Calculations on BaIn2Se4 (barium indium selenide) (Cccm) with HSE06 yield a theoretical E_g of 2.83 eV. In the lab, BaIn2Se4 (Fddd) shows a band gap of 2.62 eV (single crystal, 11 K, optical energy gap).

With HSE06, we obtain for C42H18F8O4 (P-1) a theoretical E_g of 1.64 eV.

Calculations on KLi2(OH)3 (P21/m) with HSE06 yield a theoretical E_g of 6.62 eV.

With HSE06, we obtain for LaCeAl2O6 (lanthanum cerium aluminum oxide) (R32) a theoretical E_g of 3.59 eV.

Calculations on ErAgW2O8 (erbium silver tungsten oxide) (C2/m) with HSE06 (remark: 4f levels left out) yield a theoretical E_g of 4.50 eV.

Calculations on Na3Er2TmTe6 (sodium erbium thulium telluride) (C2/m) with HSE06 (remark: 4f levels left out) yield a theoretical E_g of 1.82 eV.

Calculations on Ag3ScF6 (silver scandium fluoride) (P6322) with HSE06 yield a theoretical E_g of 3.65 eV.

With HSE06, we obtain for RbSmCdSe3 (rubidium samarium cadmium selenide) (Cmcm) (remark: 4f levels left out) a theoretical E_g of 2.93 eV.